DFT results

crystal, symmetry, case, functional, result, lab value
MgTi₂O₄, R3m, -, "r2SCAN, with independent particles", 248 nm k value of the film 0.27; real part of the film's complex refractive index at 248 nm 2.37, -
Hg₃BeS₄, I-42m, -, r2SCAN, V/N 22.4 Å³/atom, -
sarcopside Fe₃(PO₄)₂, P2₁/c, -, r2SCAN+U, V/N 11.7 Å³/atom, "volume 11.48 Å³/atom (10 K, diffraction)"
Rb₃BiO₃, P2₁3, (110) surface, r2SCAN, surface formation energy 0.30 J/m^2, -
MgRhP, P-62m, -, "r2SCAN, from the Fermi surface", average plasma frequency ω_p 4.30 eV, -
Zn₃BeSe₄, I-42m, -, r2SCAN, ρ_calc 5.10 g/cm3; ΔE vs. competing phases 10 meV atom⁻¹; crystal binding energy relative to isolated atoms 3.15 eV per atom, -
CaCoRhSi₂, I-4m2, -, r2SCAN, formation energy per atom -0.77 eV per atom, -
Ba₅Zn₃Ga₂Pb, P-6m2, -, r2SCAN, computed band gap 0.00 eV, -